Calculated properties

In2O3 in C2/m by DFT (PBEsol) -> lowest optical phonon at the zone centre (negative if imaginary) 63.54 cm⁻¹
MnFe7 in Im-3m, no. 229 by DFT (PBEsol) (remark: without LO-TO splitting) -> highest zone-center phonon frequency 340 cm⁻¹
InNbHf in I4mm, no. 107 by rev-vdW-DF2 -> computed band gap 0.00 eV
Ga4Ag4ScZr3 in C2/m, no. 12 by HISS -> volume 18.4 Å³ per atom
GaAlO3 in P21/m by RPA@r²SCAN -> formation energy -2.69 eV per atom
CdTlSbCl6 in P312, no. 149 by evGW0@PBEsol -> computed smallest direct gap 4.822 eV
GaHg2AgTe4 in I-42m, no. 121, -2.4% (001) biaxial strain by DFT (PBEsol) -> lowest optical phonon at the zone centre (negative if imaginary) 23.39 cm⁻¹
Ba2TlRbCl6 in R3, no. 146 by r2SCAN meta-GGA -> elastic Debye temperature 119.1 K
Zn3BeS3Te in P3m1, no. 156 by DFT (PBEsol) -> bulk modulus 70 GPa
Bi2ScYO8 in P2, no. 3 by mTASK (remark: doubtful) -> mean electron effective mass 0.51 electron masses
ZrZnN2 in I-42d, no. 122 by WC (remark: doubtful: it includes the strain energy of another functional's geometry) -> formation energy -0.92 eV per atom
TlSbF4 in C2, no. 5, +1% (001) biaxial strain by HSE06 hybrid DFT -> volume 22.1 Å³ per atom [measured: unstrained TlSbF4 (P21/c): volume 18.04 Å³/atom (diffraction)]
MnInCd in Pmmm by DFT (PBEsol) -> longitudinal speed of sound in a polycrystal 3.828 km/s, transverse speed of sound in a polycrystal 2.214 km/s, elastic Debye temperature 266.1 K
KLiSO4 in F-43m by DFT (PBEsol) -> Poisson's ratio (Hill average) 0.426
CsAlSi in P63/mmc by DFT (PBEsol) (remark: without LO-TO splitting) -> highest zone-center phonon frequency 432 cm⁻¹
In3Al2AsSb4 in R3m, at 4.5 GPa by r2SCAN meta-GGA -> change in volume -7.271 %
Al4CuW in I4/mmm, no. 139 by DFT (PBEsol) -> volume 17.5 Å³ per atom
Ag2CaSiSe4 in I222, no. 23 by TM (remark: doubtful: the gap is so narrow that the bands may be crossed or inverted) -> computed band gap 0.12 eV
CuKH2 in C2/m, no. 12, under uniaxial strain of +1% in the [001] direction by DFT (PBEsol) -> lowest optical phonon at the zone centre (negative if imaginary) 63.71 cm⁻¹, mean electronic relative permittivity 4.587, long-wavelength refractive index (mean over directions) 2.142
Bi2ZnCaBa in Cmc2_1, no. 36, +0.5% (001) biaxial strain by vdW-DF3-opt2 (remark: without LO-TO splitting) -> highest zone-center phonon frequency 214 cm⁻¹
HgCd2MgTe4 in Pm, no. 6 by BLYP -> computed band gap 0.47 eV
Nb3TiB4 in Cm, no. 8 by PET-OMat-S (machine-learned potential) -> volume 11.3 Å³ per atom
ZnMg2O3 in I4/mmm, no. 139, under uniaxial strain of -1.2% in the [110] direction by G0W0+BSE -> refractive index at 589 nm with excitons 1.860
Rb2CdZnF6 in Fm-3m by DFT (PBEsol) -> static dielectric constant 9.5